Computed values

Sn24O47 (Amm2), no spin
functional: r2SCAN meta-GGA
calculated density: 6.87 g/cm³
E_coh: 4.81 eV atom⁻¹

orthorhombic BiCs2TeY (Pbcm, no. 57)
functional: r2SCAN meta-GGA
E_f: -1.1 eV atom⁻¹

orthorhombic BNiTi (Cmcm, no. 63)
functional: r2SCAN meta-GGA
compression modulus: 220 GPa

perovskite O3TiY
functional: r2SCAN+U
mean atomic volume: 12 Å^3/atom
experimental value: volume 11.55 Å³/atom (293 K, diffraction)

tetragonal Al2IrW2 (I4/mmm, no. 139)
functional: r2SCAN, with independent particles
film extinction coefficient at 193 nm: 2.65
film n at 193 nm: 2.31
thickness for OD 3 at 193 nm: 39 nm

rhombohedral O13Ti8 (R-3, no. 148)
functional: r2SCAN+U
E_f: -3.2 eV atom⁻¹

tetragonal AgAuCdGeTe4 (123) (I-4, no. 82)
functional: r2SCAN meta-GGA
surface energy γ: 0.3 J/m²

marcasite FeS2 (Pnnm), temperature: 600, doping: 21
functional: r2SCAN with spin-orbit coupling
m*_cond (n-type, n = 10²¹ cm⁻³, T = 600 K): 1.46 m0
doping-optimized n-type power factor at 600 K for a 10 fs scattering time: 114.6 μW/(cm K²)
maximum n-type power factor along the best axis at 600 K (τ = 10 fs): 139.1 μW/(cm K²)
hole transport effective mass at 600 K and a carrier density of 10²¹ cm⁻³: 1.99 m0
power factor S²σ at optimal hole doping at 600 K for a relaxation time of 10 fs: 66.0 μW/(cm K²)
maximum p-type power factor along the best axis at 600 K (τ = 10 fs): 88.0 μW/(cm K²)

TiTaB2 (Amm2)
functional: r2SCAN meta-GGA
mean atomic volume: 11 Å^3/atom

hexagonal perovskite BaNiO3
functional: r2SCAN+U+rVV10, without spin-orbit coupling, over all directions
electron effective mass m*: 2.02 m0

monoclinic N7NaP4 (C2/c, no. 15)
functional: r2SCAN+rVV10
calculated density: 3.11 g/cm³
formation energy ΔE_cp relative to the most competing phases: -47 meV atom⁻¹
E_coh: 4.74 eV atom⁻¹

orthorhombic Ba4O15Ru3 (Cmc21, no. 36)
functional: r2SCAN meta-GGA
E_f: -1.7 eV atom⁻¹

orthorhombic BO6Sc3 (Cmc21, no. 36)
functional: r2SCAN+rVV10
theoretical bandgap: 4.3 eV

monoclinic AsKLiNa (P21/m, no. 11)
functional: r2SCAN meta-GGA
calculated density: 2.33 g/cm³
formation energy ΔE_cp relative to the most competing phases: 26 meV atom⁻¹
E_coh: 2.19 eV atom⁻¹

rhombohedral AuCu3Fe4O8 (R-3m, no. 166)
functional: r2SCAN+U
compression modulus: 161 GPa

tetragonal NaScSi (P4/nmm, no. 129)
functional: r2SCAN meta-GGA
mean atomic volume: 26 Å^3/atom